First-principles data

compound	symmetry	case	method	remark	result	experiment
YPt3Ge	P4mm	-	r2SCAN meta-GGA	-	lattice parameter a 4.031 Å; c-axis lattice parameter 5.732 Å; mass per unit volume 13.31 g/cc; nearest-neighbor distance averaged over all atoms 2.507 Å	-
BaTa2O6	P-31m	-0.8% biaxial strain in the (0001) plane	r2SCAN meta-GGA	-	lattice parameter a 5.318 Å; c-axis lattice parameter 5.724 Å; mass per unit volume 7.049 g/cc; nearest-neighbor distance averaged over all atoms 2.068 Å; minimum first-shell coordination distance d_min of Ta 1.987 Å; first-shell Ta bond distance (max.) 1.987 Å	unstrained BaTa2O6 (hexagonal, P6/mmm): density 7.65 g/cm³ (experimental density)
CrFe2Pd2 intermetallic	No. 139	at 3 gigapascals	r2SCAN meta-GGA	doubtful	lattice parameter a 2.695 Å; c-axis lattice parameter 18.49 Å; mass per unit volume 9.313 g/cc; nearest-neighbor distance averaged over all atoms 2.615 Å; minimum first-shell coordination distance d_min of Cr 2.608 Å; first-shell Cr bond distance (max.) 2.695 Å	-
cesium silver chloride Cs2AgCl7	No. 139	+2.4% uniaxial strain parallel to [001]	r2SCAN meta-GGA	-	lattice parameter a 7.683 Å; c-axis lattice parameter 10.79 Å; mass per unit volume 3.241 g/cc; nearest-neighbor distance averaged over all atoms 2.621 Å; minimum first-shell coordination distance d_min of Cl 2.301 Å; first-shell Cl bond distance (max.) 2.323 Å	-
magnesium zinc oxide Mg3ZnO4	No. 221	-	r2SCAN meta-GGA	-	lattice parameter a 4.218 Å; mass per unit volume 4.475 g/cc; nearest-neighbor distance averaged over all atoms 2.109 Å; minimum first-shell coordination distance d_min of Zn 2.109 Å; first-shell Zn bond distance (max.) 2.109 Å	-
SrCu2SiS3Se	No. 1	(001) plane strained biaxially by +1.6%	r2SCAN meta-GGA	-	lattice parameter a 6.054 Å; lattice parameter b 6.089 Å; c-axis lattice parameter 6.165 Å; mass per unit volume 3.995 g/cc; nearest-neighbor distance averaged over all atoms 2.310 Å; minimum first-shell coordination distance d_min of Se 2.286 Å	-
Mo4STe7	P3m1	-1% uniaxial strain along [0001]	r2SCAN+rVV10	-	lattice parameter a 3.497 Å; c-axis lattice parameter 27.62 Å; mass per unit volume 7.431 g/cc; nearest-neighbor distance averaged over all atoms 2.671 Å; minimum first-shell coordination distance d_min of S 2.467 Å; first-shell S bond distance (max.) 2.467 Å	-
Cu2Sc2STe3	No. 5	(100) plane strained biaxially by +1%	r2SCAN meta-GGA	-	lattice parameter a 13.68 Å; lattice parameter b 4.471 Å; c-axis lattice parameter 6.499 Å; mass per unit volume 5.541 g/cc; nearest-neighbor distance averaged over all atoms 2.463 Å; minimum first-shell coordination distance d_min of S 2.262 Å	-
Al3PSb2	No. 156	-1.6% uniaxial strain parallel to [0001]	r2SCAN meta-GGA	-	lattice parameter a 4.217 Å; c-axis lattice parameter 20.33 Å; mass per unit volume 3.769 g/cc; nearest-neighbor distance averaged over all atoms 2.511 Å; minimum first-shell coordination distance d_min of Sb 2.611 Å; first-shell Sb bond distance (max.) 2.644 Å	-
SrZnOTe	No. 36	-	HSE06 hybrid DFT	-	lattice parameter a 4.267 Å; lattice parameter b 13.94 Å; c-axis lattice parameter 6.420 Å; mass per unit volume 5.159 g/cc; nearest-neighbor distance averaged over all atoms 2.272 Å; mean separation ⟨d⟩ between zinc and its 2 closest neighbors 1.972 Å	-
Be2SSe	No. 115	at 1.5 gigapascals	r2SCAN meta-GGA	-	lattice parameter a 3.531 Å; c-axis lattice parameter 4.990 Å; mass per unit volume 3.444 g/cc; nearest-neighbor distance averaged over all atoms 2.143 Å; minimum first-shell coordination distance d_min of Be 2.124 Å; first-shell Be bond distance (max.) 2.202 Å	-
MoGeO2	No. 12	(010) plane strained biaxially by -1%	r2SCAN meta-GGA	-	lattice parameter a 4.802 Å; lattice parameter b 2.823 Å; c-axis lattice parameter 7.037 Å; mass per unit volume 7.170 g/cc; nearest-neighbor distance averaged over all atoms 2.089 Å; minimum first-shell coordination distance d_min of Mo 2.100 Å	-
pyrite-type PdSe2	-	-	DFT (PBEsol)	-	lattice parameter a 6.154 Å; mass per unit volume 7.535 g/cc; nearest-neighbor distance averaged over all atoms 2.491 Å; minimum first-shell coordination distance d_min of Pd 2.572 Å; first-shell Pd bond distance (max.) 2.572 Å	PdSe2 (distorted pyrite-type orthorhombic, Pbca): density 6.77 g/cm³
Nb10SnPb	C2/m	-2.25% uniaxial strain along [100]	r2SCAN meta-GGA	-	lattice parameter a 9.092 Å; lattice parameter b 7.045 Å; c-axis lattice parameter 7.321 Å; mass per unit volume 9.350 g/cc; nearest-neighbor distance averaged over all atoms 2.861 Å; minimum first-shell coordination distance d_min of Nb 2.852 Å	-
gold tin antimonide AuSn2Sb	No. 166	(0001) plane strained biaxially by +3%	r2SCAN meta-GGA	-	lattice parameter a 4.323 Å; c-axis lattice parameter 19.46 Å; mass per unit volume 8.798 g/cc; nearest-neighbor distance averaged over all atoms 2.928 Å; minimum first-shell coordination distance d_min of Au 2.874 Å; first-shell Au bond distance (max.) 2.874 Å	-
Zn2SiO4	No. 121	+1% uniaxial strain parallel to [001]	r2SCAN meta-GGA	-	lattice parameter a 4.715 Å; c-axis lattice parameter 7.778 Å; mass per unit volume 4.279 g/cc; nearest-neighbor distance averaged over all atoms 1.731 Å; minimum first-shell coordination distance d_min of Zn 1.974 Å; first-shell Zn bond distance (max.) 1.974 Å	unstrained Zn2SiO4 (willemite, R-3): density 4 g/cm³
Cu2CdGeSeTe3	Cm	+1.5% biaxial strain in the (001) plane	r2SCAN meta-GGA	-	lattice parameter a 8.722 Å; lattice parameter b 8.742 Å; c-axis lattice parameter 7.194 Å; mass per unit volume 5.843 g/cc; nearest-neighbor distance averaged over all atoms 2.526 Å; minimum first-shell coordination distance d_min of Te 2.573 Å	-
In4AlAs3Sb2	No. 160	(0001) plane strained biaxially by +1.5%	r2SCAN meta-GGA	-	lattice parameter a 4.449 Å; c-axis lattice parameter 53.53 Å; mass per unit volume 5.181 g/cc; nearest-neighbor distance averaged over all atoms 2.668 Å; minimum first-shell coordination distance d_min of As 2.639 Å; first-shell As bond distance (max.) 2.697 Å	-
IrRh intermetallic	No. 187	-	r2SCAN meta-GGA	-	lattice parameter a 2.715 Å; c-axis lattice parameter 4.385 Å; mass per unit volume 17.50 g/cc; nearest-neighbor distance averaged over all atoms 2.695 Å	-
wurtzite GaP	P63mc	-	r2SCAN meta-GGA	-	lattice parameter a 3.842 Å; c-axis lattice parameter 6.337 Å; mass per unit volume 4.128 g/cc; nearest-neighbor distance averaged over all atoms 2.358 Å; mean separation ⟨d⟩ between gallium and its 4 closest neighbors 2.361 Å	GaP (P63mc): a = 3.842, c = 6.335 Å (nanostructure, synchrotron X-ray diffraction); GaP (zincblende, F-43m): density 4.129 g/cm³
HfSn2GeO8	No. 35	-	r2SCAN meta-GGA	-	lattice parameter a 6.622 Å; lattice parameter b 6.660 Å; c-axis lattice parameter 6.258 Å; mass per unit volume 7.420 g/cc; nearest-neighbor distance averaged over all atoms 1.970 Å	-
PbSiO4	No. 20	-	r2SCAN meta-GGA	doubtful	lattice parameter a 6.269 Å; lattice parameter b 7.270 Å	-
nickel silicide NiSi	No. 59	-	r2SCAN meta-GGA	-	lattice parameter a 2.991 Å; lattice parameter b 3.251 Å; c-axis lattice parameter 4.663 Å; mass per unit volume 6.357 g/cc; nearest-neighbor distance averaged over all atoms 2.329 Å; minimum first-shell coordination distance d_min of Si 2.329 Å	a = 3.021 Å (synchrotron powder XRD, on the paper's own axes); NiSi (orthorhombic, Pnma): density 5.92 g/cm³ (theoretical density)
tin silicide SnSi3	No. 44	+0.8% uniaxial strain parallel to [001]	HSE06 hybrid DFT	-	lattice parameter a 4.018 Å; lattice parameter b 13.24 Å; c-axis lattice parameter 7.040 Å; mass per unit volume 3.599 g/cc; nearest-neighbor distance averaged over all atoms 2.420 Å; minimum first-shell coordination distance d_min of Si 2.373 Å	-